We ran HSE06 on Al3Fe2Mn (No. 123) (P = 12 GPa) (remark: doubtful: the run may have ended in a false, metastable or unconverged electronic or spin state) and found that its net magnetization is 0.58 μ_B/atom. When Ga5P4As (No. 44) is calculated with r²SCAN, the bulk elastic modulus is 85 GPa. When Sr4SnPbO8 (C2/m) is calculated with r²SCAN, the lowest optical phonon frequency at Γ (imaginary shown as negative) is -54.19 1/cm, the relative permittivity εr (electronic contribution, averaged over directions) is 3.934 and the orientationally averaged refractive index in the long-wavelength limit is 1.983. When Cu2ZrP2 (P-3m1) (+4.5% uniaxial strain along [0001], other dimensions held) is calculated with LDA, the electronic DOS in a window of about ±0.2 eV centered on the Fermi energy is 0.163 states/eV per atom, the strain energy Es is 22.25 meV/atom and the uniaxial stress (tension positive) is 10.16 GPa. Experimentally, unstrained Si (Fd-3m) has a volume of 20.02 Å³/atom (298 K, diffraction). When open-framework Si (Si24) (-0.5% isotropic strain within the (010) plane) is calculated with r²SCAN, the volume is 21.5 Å³/atom. When Ga3AlLa4 (No. 8) (+1% isotropic strain within the (001) plane) is calculated with PBEsol, the electronic DOS in a window of about ±0.2 eV centered on the Fermi energy is 1.039 states/eV per atom, the strain energy Es is 1.593 meV/atom and the average in-plane stress (tensile positive) is 0.830 GPa. When HfAuAl (F-43m) is calculated with PET-OMAD-S (machine-learned potential) (remark: without LO-TO splitting), the highest-frequency Γ mode without LO–TO splitting is 262 1/cm. When beta-TiAl2O5 (No. 63) (+2% [001] uniaxial strain) is calculated with HSE06, the calculated Eg (direct) is 5.049 eV. We ran PET-OMAD-S (machine-learned potential) on MgLiSeCl (No. 160) and found that its Hill shear modulus is 7.87 GPa, its Young's modulus E in the Hill approximation is 21.71 GPa, its elastic stiffness constant C11 is 48.04 GPa, its elastic stiffness constant C12 is 26.20 GPa, its elastic stiffness constant C13 is 20.31 GPa and its elastic stiffness constant C33 is 40.34 GPa. We ran r²SCAN on Ti3VNiZn (Imm2) and found that its ΔEf is -0.15 eV/atom. We ran MACE-MPA-0 (machine-learned potential) on Pb3HgSe3Te (No. 160) (remark: without LO-TO splitting) and found that its highest-frequency Γ mode without LO–TO splitting is 147 1/cm. We ran r²SCAN on WSiGe (No. 153) (in the unit cell of TaSiGe) (remark: without LO-TO splitting) and found that its highest-frequency Γ mode without LO–TO splitting is 349 1/cm.